[DFT-PBEsol] BaMoO4 (Cmcm): volume = 18.7 Å³/atom; vs lab value: BaMoO4 (I41/a): volume 16.67 Å³/atom (298 K, diffraction)